O₆SeSn₃ (space group No. 2), biaxially strained by +1.6% in the (001) plane by rev-vdW-DF2 => maximum first-shell Sn–neighbour separation r_max 2.855 Å, strain perpendicular to the (001) plane -1.853 %
AlNaO₆Si₂ jadeite by GGA-PBE => electron band mass 0.43 m_e
CaHfO₆PbTi (space group No. 6), at p = 6 GPa by GGA-PBEsol (remark: doubtful: the cells may differ in a second way, such as a distortion that only some of them made, so their differences needn't come from the stated change) => mean atomic volume 12.3 Å³ per atom
O₆ScTi₂Y (space group No. 164) by MACE-MPA-0 (machine-learned potential) => bulk modulus B 176 GPa
WMoN2 (space group P3m1), -1% biaxial strain in the (10-10) plane by PET-OMAD-S (machine-learned potential) => elastic strain energy 3.846 meV atom⁻¹, average of the two in-plane principal stresses (tension taken as positive) -6.373 GPa
NNb (space group No. 109) by GGA-PBE => second-order elastic constant C33 608.5 GPa, second-order elastic constant C44 209.8 GPa, Poisson's ratio νH in the Hill approximation 0.203, longitudinal sound speed in the polycrystalline material 8.766 km/s, polycrystalline shear wave velocity 5.352 km/s, θD from elastic constants 792.3 K; vs experimental value: NNb (hexagonal epsilon-NNb, P63/mmc): Poisson's ratio = 0.272 (ceramic, 300 K, ultrasonic interferometry), longitudinal speed of sound = 8.77 km/s (ceramic, 300 K, ultrasonic interferometry), transverse speed of sound = 4.91 km/s (ceramic, 300 K, ultrasonic interferometry), Debye temperature = 738 K (ceramic, 300 K, from elastic constants, ultrasonic interferometry)
CdHgSeTe (space group No. 160) by r²SCAN (remark: without LO-TO splitting) => highest optical phonon frequency at Γ 158 1/cm
Ga4P2AsSb (space group Amm2) by PBEsol+D3(BJ) => formation energy per atom -0.21 eV atom⁻¹
TaV2MoSe6 (space group R3) by revTPSS (remark: doubtful) => magnetization M 0.30 μ_B/atom
MoS₄W (space group No. 14), at p = 5 GPa by GGA-PBEsol (remark: doubtful) => mean atomic volume 16.2 Å³ per atom
SrTaNb2O6 (space group Amm2) by MACE-MPA-0 (machine-learned potential) => lowest ω_opt(Γ) (< 0 if imaginary) 65.94 1/cm
GeMg₄N₈Si₂Sn (space group No. 1) by GGA-PBE => electron band mass 0.30 m_e
HfN₂Ti (space group No. 59), biaxially strained by -1.5% in the (001) plane by PET-OMAD-S (machine-learned potential) => mean atomic volume 10.2 Å³ per atom
CrGe₂O₈Sr₂ (space group No. 100) by PBE+U => maximum site-projected spin moment 2.290 μB
CaCl2-type CaBr2 (space group Pnnm) by r²SCAN (remark: doubtful) => directional harmonic mean hole mass ⟨1/mh*⟩⁻¹ 1.283 m_e
Pb₃S₂Te (space group No. 63) by r²SCAN+rVV10 => energy relative to the ordered I4/mmm structure -5.137 meV atom⁻¹
BaGeH₂O₄ (space group No. 122), at p = 6 GPa by r²SCAN (remark: doubtful) => directional harmonic mean hole mass ⟨1/mh*⟩⁻¹ 4.727 m_e
GeLi₈O₈Pb (space group No. 38) by DFT-LDA (remark: doubtful: it includes the strain energy of another functional's geometry) => formation energy per atom -2.00 eV atom⁻¹
rock-salt VN (space group Fm-3m) by PW91 (remark: without LO-TO splitting) => highest optical phonon frequency at Γ 362 1/cm
BaPd₂Sb₂ (space group No. 123), biaxially strained by -2% in the (001) plane by GGA-PBEsol (remark: without LO-TO splitting) => highest optical phonon frequency at Γ 201 1/cm
CaHf₂O₆Sr (space group No. 38) by HSE06@PBE => computed bandgap 5.61 eV
MoSTe, two-dimensional structure by DFT-LDA (remark: without LO-TO splitting) => highest optical phonon frequency at Γ 420 1/cm
AlTi (space group No. 187) by LAK => mean atomic volume 16.9 Å³ per atom
CdSe₂Zn (space group No. 115), lattice fixed to that of CdZnS₂ by GGA-PBE => average nearest-neighbor distance 2.425 Å, avg. NN distance at the Se site (4 neighbors) 2.467 Å